DFT results

WHfSe4, 2D form
functional: PBE
density of states within about 0.2 eV of the Fermi level: 0.537 states/eV per atom

SnCaLi (P-6m2)
functional: AM05
density of states within about 0.2 eV of the Fermi level: 0.406 states/eV per atom

AuGd2Sb4 (P-4m2)
functional: PW91
density of states within about 0.2 eV of the Fermi level: 0.441 states/eV per atom
spin polarisation near the Fermi level: -3.40 %
largest spin moment on one atom: 7.103 μB

Hf3NbN4 (R-3m)
functional: RPBE
density of states within about 0.2 eV of the Fermi level: 0.339 states/eV per atom

HfZrN2 (P-6m2), -3.6% biaxial strain in the (0001) plane
functional: rSCAN
density of states within about 0.2 eV of the Fermi level: 0.282 states/eV per atom

TaFeS4 (P-6m2)
functional: r2SCAN
density of states within about 0.2 eV of the Fermi level: 0.574 states/eV per atom
spin polarisation near the Fermi level: 3.87 %
largest spin moment on one atom: 2.080 μB

NiSi (nickel monosilicide) (Pmmn), under uniaxial strain of -2.4% in the [010] direction
functional: LDA
density of states within about 0.2 eV of the Fermi level: 0.283 states/eV per atom
mean Fermi velocity: 5.759 10⁵ m/s

Au2RbNa (Fm-3m)
functional: PBEsol
density of states within about 0.2 eV of the Fermi level: 0.076 states/eV per atom
shear modulus (Hill average): 3.50 GPa
Young's modulus (Hill average): 10.15 GPa
elastic constant C11: 39.44 GPa
elastic constant C12: 30.98 GPa
elastic constant C44: 3.09 GPa

B1 hafnium(III) nitride
functional: PBEsol
density of states within about 0.2 eV of the Fermi level: 0.302 states/eV per atom
mean Fermi velocity: 10.95 10⁵ m/s
shear modulus (Hill average): 168.9 GPa
Young's modulus (Hill average): 424.9 GPa
elastic constant C11: 651.4 GPa
elastic constant C12: 112.3 GPa
experiment: shear modulus = 141 GPa (isotropic average), Young's modulus = 411 GPa (rock salt), C11 = 679 GPa (rock salt), C12 = 119 GPa (295 K, neutron scattering)

CuZnSSe (P3m1), -1% biaxial strain in the (10-10) plane
functional: PBE
density of states within about 0.2 eV of the Fermi level: 0.479 states/eV per atom
mean Fermi velocity: 3.913 10⁵ m/s
energy relative to the unstrained cell: 1.437 meV/atom
mean in-plane stress, positive in tension: -1.003 GPa

MnCoPtNi (Pmmm)
functional: LDA
density of states within about 0.2 eV of the Fermi level: 1.205 states/eV per atom
mean Fermi velocity: 2.564 10⁵ m/s
spin polarisation near the Fermi level: 36.22 %
largest spin moment on one atom: 2.634 μB

PtCu6 (R-3m), -3% biaxial strain in the (0001) plane, other dimensions held
functional: WC
density of states within about 0.2 eV of the Fermi level: 0.317 states/eV per atom

FePt (iron platinum) (Pm-3m)
functional: PBEsol
remark: not the ground state
density of states within about 0.2 eV of the Fermi level: 1.386 states/eV per atom
mean Fermi velocity: 3.138 10⁵ m/s
spin polarisation near the Fermi level: -81.48 %
largest spin moment on one atom: 2.968 μB
experiment: FePt (chemically ordered): ordered moment = 2.8 μB (for Fe, neutron diffraction)

V2Ti2WC5 (R3m), +2.4% (0001) biaxial strain, out-of-plane dimension fixed
functional: PBEsol
density of states within about 0.2 eV of the Fermi level: 0.365 states/eV per atom

GeZrCSn (P3m1)
functional: WC
density of states within about 0.2 eV of the Fermi level: 0.612 states/eV per atom

IrCoNi2Si4 (Pm), -2.4% biaxial strain in the (001) plane
functional: PBE
density of states within about 0.2 eV of the Fermi level: 0.353 states/eV per atom
energy relative to the unstrained cell: 14.70 meV/atom
mean in-plane stress, positive in tension: -7.913 GPa

MoZrC2 (R-3m), uniaxial [0001] strain of -3.6%, laterally clamped
functional: optB88-vdW
density of states within about 0.2 eV of the Fermi level: 0.347 states/eV per atom
mean Fermi velocity: 4.847 10⁵ m/s
energy relative to the unstrained cell: 25.17 meV/atom
uniaxial stress, positive in tension: -20.00 GPa

NbSrSbS6 (P312)
functional: optB86b-vdW
remark: doubtful
density of states within about 0.2 eV of the Fermi level: 0.089 states/eV per atom

TaN (tantalum(III) nitride) (P-62m)
functional: LDA
remark: doubtful: the k-mesh, or the interpolation on it, may be too coarse
density of states within about 0.2 eV of the Fermi level: 0.097 states/eV per atom

rutile VO2 (P42/mnm), -1% uniaxial strain along [100]
functional: LDA
density of states within about 0.2 eV of the Fermi level: 0.665 states/eV per atom
spin polarisation near the Fermi level: 44.86 %
largest spin moment on one atom: 0.842 μB

FeTiSr2O6 (Fm-3m), in the Sr2RuFeO6 lattice
functional: r2SCAN
density of states within about 0.2 eV of the Fermi level: 0.143 states/eV per atom
spin polarisation near the Fermi level: 99.95 %
elastic constant C11: 78.46 GPa
elastic constant C12: 177.0 GPa
elastic constant C44: 108.3 GPa
largest spin moment on one atom: 3.331 μB

LaAu3SiAl (P2/m)
functional: PBEsol
density of states within about 0.2 eV of the Fermi level: 0.369 states/eV per atom

AuPt (Pm-3m)
functional: revPBE
density of states within about 0.2 eV of the Fermi level: 0.710 states/eV per atom
mean Fermi velocity: 4.839 10⁵ m/s

FeZnPBr (Pm), +0.8% biaxial strain in the (100) plane
functional: PBE
density of states within about 0.2 eV of the Fermi level: 0.633 states/eV per atom
largest spin moment on one atom: 2.702 μB
energy relative to the unstrained cell: 0.496 meV/atom
mean in-plane stress, positive in tension: 0.552 GPa